Pb2CdSnTe4 [P4mm], -0.8% biaxial strain in the (110) plane
functional: r²SCAN
a: 4.519 Å
c-axis lattice parameter: 12.60 Å
density ρ: 7.457 g/cm^3
mean NN distance: 3.067 Å
minimum first-shell distance around Pb: 3.169 Å
maximum distance from Pb to its first-shell neighbors: 3.342 Å

Ti3Bi2 [R-3m]
functional: r²SCAN
a: 5.947 Å
c-axis lattice parameter: 20.89 Å
density ρ: 8.744 g/cm^3
mean NN distance: 2.872 Å

AlBP2 [R3m], at 2 GPa
functional: r²SCAN
a: 3.502 Å
c-axis lattice parameter: 17.75 Å
density ρ: 2.635 g/cm^3
mean NN distance: 2.073 Å
minimum first-shell distance around P: 1.964 Å
maximum distance from P to its first-shell neighbors: 2.353 Å

YPd2Al [P6_3/mmc], at 9 GPa
functional: r²SCAN
a: 4.264 Å
c-axis lattice parameter: 8.874 Å
density ρ: 7.812 g/cm^3
mean NN distance: 2.644 Å
minimum first-shell distance around Y: 2.885 Å
maximum distance from Y to its first-shell neighbors: 2.934 Å
measured: YPd2Al (P63/mmc) at ambient pressure: a = 4.339, c = 9.105 Å (single crystal, single-crystal X-ray diffraction)

FeSi2 [Fm-3m], -0.5% biaxial strain in the (111) plane
functional: r²SCAN
a: 5.337 Å
density ρ: 4.894 g/cm^3
mean NN distance: 2.310 Å
minimum first-shell distance around Fe: 2.310 Å
maximum distance from Fe to its first-shell neighbors: 2.314 Å
εzz (z normal to the (111) plane): 0.648 %
measured: unstrained FeSi2 (Cmce): density 4.75 g/cm³ (pycnometry); unstrained FeSi2 (γ, cubic CaF2 type, Fm-3m): a = 5.43 Å (metastable phase)

ZrSSe [P3m1], +1% biaxial strain in the (0001) plane
functional: r²SCAN+D3(BJ)
a: 3.764 Å
c-axis lattice parameter: 5.982 Å
density ρ: 4.575 g/cm^3
mean NN distance: 2.612 Å
minimum first-shell distance around Zr: 2.568 Å
maximum distance from Zr to its first-shell neighbors: 2.700 Å

Re3N [P-6m2]
functional: r²SCAN
a: 2.815 Å
c-axis lattice parameter: 7.122 Å
density ρ: 19.46 g/cm^3
mean NN distance: 2.289 Å
average distance between N and its 6 nearest neighbours: 2.154 Å
measured: a = 2.811, c = 7.154 Å

FeCu3C6N6 [P-31m]
functional: r²SCAN
a: 6.473 Å
c-axis lattice parameter: 7.046 Å
density ρ: 2.615 g/cm^3
mean NN distance: 1.326 Å

SrIrFeB2 [I-4m2]
functional: r²SCAN
a: 3.801 Å
c-axis lattice parameter: 10.69 Å
density ρ: 7.682 g/cm^3
mean NN distance: 2.299 Å

TaNb5As2P4 [Imm2]
functional: r²SCAN
a: 3.373 Å
cell length b: 3.376 Å
c-axis lattice parameter: 34.71 Å
density ρ: 7.724 g/cm^3
mean NN distance: 2.551 Å
minimum first-shell distance around Nb: 2.532 Å

Ta5Rh [P4/mmm]
functional: r²SCAN
a: 3.254 Å
c-axis lattice parameter: 9.781 Å
density ρ: 16.16 g/cm^3
mean NN distance: 2.810 Å
average distance between Rh and its 8 nearest neighbours: 2.783 Å

SrCa2AgN [P4/mmm]
functional: r²SCAN
a: 4.839 Å
c-axis lattice parameter: 5.294 Å
density ρ: 3.880 g/cm^3
mean NN distance: 2.666 Å

Hf2ZrC [C2/m]
functional: r²SCAN
a: 5.664 Å
cell length b: 9.781 Å
c-axis lattice parameter: 3.285 Å
density ρ: 10.31 g/cm^3
mean NN distance: 2.269 Å
average distance between Zr and its 2 nearest neighbours: 2.307 Å

Al5AsSb4 [R3m], -0.8% biaxial strain in the (0001) plane
functional: r²SCAN
a: 4.270 Å
c-axis lattice parameter: 52.92 Å
density ρ: 4.155 g/cm^3
mean NN distance: 2.598 Å
minimum first-shell distance around Al: 2.468 Å
maximum distance from Al to its first-shell neighbors: 2.672 Å

BaPd2Sn [C2/m]
functional: PBEsol
a: 7.976 Å
cell length b: 4.602 Å
c-axis lattice parameter: 6.080 Å
density ρ: 7.759 g/cm^3
mean NN distance: 2.825 Å
average distance between Ba and its 14 nearest neighbours: 3.588 Å

Sc2InAlN4 [Cmmm]
functional: r²SCAN
a: 6.297 Å
cell length b: 8.931 Å
c-axis lattice parameter: 3.129 Å
density ρ: 5.430 g/cm^3
mean NN distance: 2.174 Å

HfTiSe2Te2 [P3m1]
functional: r²SCAN+rVV10
a: 3.767 Å
c-axis lattice parameter: 12.96 Å
density ρ: 6.666 g/cm^3
mean NN distance: 2.680 Å
minimum first-shell distance around Te: 2.807 Å
maximum distance from Te to its first-shell neighbors: 2.868 Å

ZrNb2Si2C5 [P3m1]
functional: r²SCAN
a: 3.289 Å
c-axis lattice parameter: 13.93 Å
density ρ: 5.003 g/cm^3
mean NN distance: 1.996 Å

PbBrI [P21/m], -2% biaxial strain in the (100) plane
functional: r²SCAN+rVV10
a: 7.487 Å
cell length b: 4.394 Å
c-axis lattice parameter: 7.597 Å
density ρ: 5.913 g/cm^3
mean NN distance: 3.090 Å
minimum first-shell distance around Pb: 3.037 Å

NiMn [Pmmn]
functional: r²SCAN
a: 2.390 Å
cell length b: 3.528 Å
c-axis lattice parameter: 4.911 Å
density ρ: 9.114 g/cm^3
mean NN distance: 2.390 Å
average distance between Mn and its 12 nearest neighbours: 2.444 Å

Na2PbHgCl6 [R3]
functional: r²SCAN
a: 7.023 Å
c-axis lattice parameter: 18.93 Å
density ρ: 4.105 g/cm^3
mean NN distance: 2.715 Å
minimum first-shell distance around Pb: 2.833 Å
maximum distance from Pb to its first-shell neighbors: 2.968 Å

rhombohedral lanthanum ferrite
functional: r²SCAN
a: 5.611 Å
c-axis lattice parameter: 13.44 Å
density ρ: 6.600 g/cm^3
mean NN distance: 2.088 Å
minimum first-shell distance around Fe: 2.011 Å
maximum distance from Fe to its first-shell neighbors: 2.011 Å
measured: LaFeO3 (orthorhombic, Pnma): density 6.63 g/cm³

Ta2NbMoP4 [P3m1]
functional: r²SCAN
a: 3.303 Å
c-axis lattice parameter: 13.11 Å
density ρ: 9.043 g/cm^3
mean NN distance: 2.507 Å

KAu2PSe4 [I222], at 6 GPa
functional: HSE06
a: 6.408 Å
cell length b: 7.588 Å
c-axis lattice parameter: 7.751 Å
density ρ: 6.872 g/cm^3
mean NN distance: 2.389 Å
minimum first-shell distance around P: 2.203 Å